tetragonal Ba2TaIrO6 (space group No. 123) by WC => density of states within about 0.2 eV of the Fermi level 0.265 states/eV per atom
ZnNiTe2 (space group P-3m1), on the lattice of MnNiTe2 by DFT (LDA) => calculated band gap 0.0 eV
sinoite (Si2N2O), under uniaxial strain of +1% in the [001] direction by DFT (PBE) => longest distance from O to its first shell of neighbours 1.639 Å, mean transverse strain -0.119 %
monoclinic AuH4BiO4 (space group No. 10) by PBE+D3(BJ) => volume 11 Å³ per atom
orthorhombic LaPb2NbO6 (space group No. 38), +1.5% equibiaxial strain in (001), other strain components zero by HSE06@PBE => calculated smallest direct gap 4.349 eV
1T-SnSe2 (space group No. 164) by PBE+D3(BJ) => shear modulus (Hill average) 19.57 GPa, Young's modulus (Hill average) 49.31 GPa, elastic constant C11 102.7 GPa, elastic constant C12 28.34 GPa, elastic constant C13 17.87 GPa
monoclinic ordered In0.5Ga0.5P0.5As0.5 (space group No. 6) by DFT (PBEsol) => lattice constant a 5.748 Å, lattice constant b 4.067 Å, lattice constant c 8.174 Å, density 5.047 g/cm³, mean distance to the nearest neighbour 2.426 Å, β of the conventional cell 90.15 °
orthorhombic Ga3As2Sb (space group No. 22), ordered I-4m2 structure by PET-OMat-S (machine-learned potential) => volume 26 Å³ per atom
trigonal ZrSn3S3Se5 (space group No. 156), with the lattice vectors of TiSn3S3Se5 by rev-vdW-DF2 => mean distance to the nearest neighbour 2.650 Å, mean distance from the Zr site to its 6 nearest neighbours 2.634 Å
rhombohedral LiBiO3 (space group No. 161), under 12 GPa pressure by DFT (LDA) => volume 10 Å³ per atom
ZrHfSi2 (space group Pmmm), on the lattice of ZrTiSi2 by DFT (PBE) => mean distance to the nearest neighbour 2.705 Å, mean distance from the Hf site to its 12 nearest neighbours 2.869 Å
L10 FeNi (space group P4/mmm) by DFT (r2SCAN) => bulk modulus 192 GPa
tetragonal ScCoGa5 (space group No. 123) by MACE-MPA-0 (machine-learned potential) => volume 16 Å³ per atom
MnVO4 (space group Imma) by PBE+U => lattice constant a 5.849 Å, lattice constant b 6.320 Å, lattice constant c 7.195 Å
InBNP (space group P3m1) by PBE+D3(BJ) => formation energy 0.4 eV per atom
rhombohedral Si2CGe (space group No. 160), under uniaxial strain of -0.75% in the [11-20] direction by DFT (PBE) => lattice constant a 3.432 Å, lattice constant c 17.99 Å, density 3.830 g/cm³, mean distance to the nearest neighbour 2.041 Å, shortest distance from C to its first shell of neighbours 1.913 Å, longest distance from C to its first shell of neighbours 2.054 Å
Ga2Se2Te, two-dimensional structure by MS2 => density of states at the Fermi level 0.261 states/eV per atom
cubic Ir3Pd (space group No. 221), with the lattice vectors of Ni3Pd by DFT (r2SCAN) (remark: doubtful) => mean Fermi velocity 4.927 10⁵ m/s
SnBiSbTe4, two-dimensional structure by DFT (PBE) => calculated smallest direct gap 0.873 eV
Hf4Ir7Co (space group C2/m) by DFT (PBEsol) => volume 16 Å³ per atom
hexagonal BaSr2Cr6O12 (space group No. 174) by DFT (r2SCAN) => largest spin moment on one atom 2.930 μB
hexagonal LuNi5 (space group No. 191), under biaxial strain of -1.2% in the (11-20) plane by DFT (PBEsol) => strain normal to the (11-20) plane 1.036 %
cubic Ba2CaMoO6 (space group No. 225) by DFT (PBEsol) => static dielectric constant 40
tetragonal B2AsN (space group No. 115) by GFN1-xTB (tight binding) => volume 10 Å³ per atom
Sc2AlN3 (space group P-3m1) by DFT (PBE) => formation energy -1.6 eV per atom
trigonal ordered Mg0.5Zn0.5O (space group No. 156) by DFT (PBE) => calculated smallest direct gap 1.734 eV [expt.: Mg0.5Zn0.5O (alloy, P63mc): band gap 4.5 eV (film)]
rhombohedral ordered Ge0.1Si0.9 (space group No. 160), under biaxial strain of -2.25% in the (0001) plane by GFN1-xTB (tight binding) => volume 22 Å³ per atom
MoP (space group P63/mmc), +1.5% uniaxial strain along [1-100] by DFT (PBEsol) => calculated band gap 0.0 eV [expt.: unstrained MoP (P-6m2): band gap 0 eV (a metal, no gap)]
orthorhombic Cd3MnS4 (space group No. 25) by hybrid DFT (HSE06) => net magnetic moment 0.0 μB per atom
TaWMo2S8 (space group Imm2), +3.6% biaxial strain in the (010) plane, other dimensions held by r2SCAN+D3(BJ) => density of states within about 0.4 eV of the Fermi level 0.192 states/eV per atom, energy relative to the unstrained cell 40.37 meV/atom, mean in-plane stress, positive in tension 9.184 GPa
monoclinic Y2Al3BN6 (space group No. 8), under 6 GPa pressure by DFT (PBE) (remark: doubtful) => hole mass (harmonic mean over directions) 2.623 m_e
Na2TaNbO6 (space group R-3) by MACE-MPA-0+D3(BJ) (machine-learned potential) (remark: without LO-TO splitting) => highest zone-center phonon frequency 927 cm⁻¹